Computed values

Compound; Space group; System; Functional; Result; measured
Ti2NCl2 MXene; -; -; DFT-PBE; "density 3.47 g/cm^3; formation energy with respect to competing phases -49 meV per atom; crystal binding energy relative to isolated atoms 5.41 eV atom⁻¹; density of states at the Fermi level 0.31 per eV per atom"; -
AgCoF3; P2_1/m; -; r²SCAN+U; formation energy -1.88 eV atom⁻¹; -
H3PO2; P2_12_12; -; DFT-PBE; magnetization M 0.00 μB/atom; -
mercuric bromide (HgBr2); Cmc2_1; scheme: MBD-FI, parts: molecules; PBE+MBD-FI; "PBE+MBD-FI volume per atom 35.27 Å³/atom; lattice energy E_latt (PBE+MBD-FI) 61.5 kJ/mol"; volume = 32.73 Å³/atom (diffraction)